- O9 Pb1 Si4 [No. 5]: DD-PBE0 calculated band gap 6.13 eV
- Hf1 Si2 Ta2 Zr1 [No. 107]: PET-MAD-S 1.6 (machine-learned potential) (remark: without LO-TO splitting) highest zone-center phonon frequency 349 cm-1
- Sr2AuO2Br [R-3m]: LDA mean electron effective mass 0.61 m_e
- Ag2 Br1 H6 I1 N2 [No. 6]: r²SCAN+D3(BJ) mean electronic relative permittivity 3.606, long-wavelength refractive index (mean over directions) 1.899
- Au1 In1 Sb2 [No. 156]: LDA density of states within about 0.2 eV of the Fermi level 0.522 states/eV per atom, mean Fermi velocity 6.597 10⁵ m/s
- S1 Se1 Si1 [No. 12]: rev-vdW-DF2 volume 26.1 Å³/atom
- YIrSi3 [I4mm]: PBEsol density of states within about 0.2 eV of the Fermi level 0.279 states/eV per atom
- HgInSbSe [R3m]: r²SCAN density 6.555 g/cm³, mean distance to the nearest neighbour 2.686 Å, lattice constant a 4.549 Å, lattice constant c 21.89 Å, mean distance from the Sb site to its 4 nearest neighbours 2.781 Å
- Au2 Ga2 Se1 Te3 [No. 5]: PBEsol volume 28.1 Å³/atom
- Cu2 Mg1 O4 [No. 88]: AM05 formation energy -1.09 eV/atom
- Ge2 Pb1 Sn3 [No. 119]: PBEsol density of states within about 0.2 eV of the Fermi level 0.138 states/eV per atom, shear modulus (Hill average) 21.43 GPa, Young's modulus (Hill average) 55.42 GPa, elastic constant C11 75.89 GPa, elastic constant C12 23.92 GPa, elastic constant C13 34.37 GPa
- Cu1 Pt1 Ti1 [No. 194]: PBEsol (remark: without LO-TO splitting) highest zone-center phonon frequency 271 cm-1
- O12 W1 Y6 [No. 148], -2.4% uniaxial strain along [0001]: r²SCAN volume 13.3 Å³/atom; vs lab value: unstrained O12 W1 Y6 (R-3): volume = 13.45 Å³/atom (diffraction)
- KSrMg4 [F-43m]: LDA (remark: doubtful) density of states within about 0.2 eV of the Fermi level 0.739 states/eV per atom
- Hf1 Nb1 S4 Se4 Sn2 [No. 2]: HSE06+D3(BJ) volume 22.5 Å³/atom
- Si2 Ta1 Ti1 [No. 31]: PBEsol bulk modulus 183 GPa
- eta-AuSn4 [No. 68], -1.6% biaxial strain in the (010) plane: r²SCAN lattice constant a 6.386 Å, lattice constant b 12.23 Å, lattice constant c 6.429 Å, density 8.884 g/cm³, mean distance to the nearest neighbour 2.877 Å, shortest distance from Sn to its first shell of neighbours 2.877 Å; vs lab value: AuSn4 (Ccce): a = 6.516 Å (298 K, Bond X-ray diffractometry, on the paper's own axes); unstrained AuSn4 (Aea2): density = 8.931 g/cm³ (297.8 K, specific gravity of alloy at this composition)
- Nb1 Pt4 Zn3 [No. 139]: RPA@r²SCAN energy of mixing from NbPt and ZnPt in the P4/mmm structure 158.5 meV/atom
- Hf3 S5 Te1 [No. 157]: rVV10 formation energy -1.53 eV/atom
- C1 N2 Re9 [No. 189]: rVV10 (remark: doubtful: it includes the strain energy of another functional's geometry) energy of mixing from Re3N and Re3C in the P-6m2 structure -4.218 meV/atom
- C4 Fe4 La1 Sr3 [No. 107], on the lattice of Ca3LaFe4C4: r²SCAN density of states within about 0.4 eV of the Fermi level 0.753 states/eV per atom
- Cu1 Fe1 Se2 [No. 115]: rVV10 (remark: not the ground state) density of states within about 0.2 eV of the Fermi level 0.929 states/eV per atom, mean Fermi velocity 2.191 10⁵ m/s, spin polarisation near the Fermi level -30.59 %, shear modulus (Hill average) 15.57 GPa, Young's modulus (Hill average) 39.20 GPa, elastic constant C11 64.55 GPa
- Lu1 Rb2 S4 Sc1 [No. 10]: PBEsol formation energy -1.83 eV/atom
- Ba2AuN [R3m]: PET-MAD-S 1.6 (machine-learned potential) volume 28.0 Å³/atom
- In1 Li1 Se1 Te1 [No. 160]: PET-OMat-S (machine-learned potential) shear modulus (Hill average) 9.22 GPa, Young's modulus (Hill average) 23.90 GPa, elastic constant C11 46.98 GPa, elastic constant C12 19.80 GPa, elastic constant C13 8.24 GPa, elastic constant C33 24.19 GPa
- Br1 Ca3 Cl2 Sb1 [No. 123]: WC mean electron effective mass 0.37 m_e
- Cd4 P2 Rb1 Sb1 [No. 166]: r²SCAN formation energy -0.29 eV/atom
- CaSnO3 [Cmcm], -1% uniaxial strain along [100]: r²SCAN+D3(BJ)-ATM lowest optical phonon at the zone centre (negative if imaginary) 91.48 cm⁻¹, mean electronic relative permittivity 3.893, long-wavelength refractive index (mean over directions) 1.973
- SiSn [R-3m], -1% uniaxial strain along [0001]: OFR2 volume 26.6 Å³/atom
- As1 Bi3 In4 [No. 160]: SevenNet-l3i5 (machine-learned potential) elastic constant C44 10.95 GPa, Poisson's ratio (Hill average) 0.381, longitudinal speed of sound in a polycrystal 2.913 km/s, transverse speed of sound in a polycrystal 1.277 km/s, elastic Debye temperature 128.1 K
- Hf2 S3 Se3 Sn1 [No. 156]: HSE06+D3(BJ) calculated smallest direct gap 1.953 eV
- ZnHOF [R3m], started as Cm: GW (G₀W₀@r²SCAN) calculated smallest direct gap 6.191 eV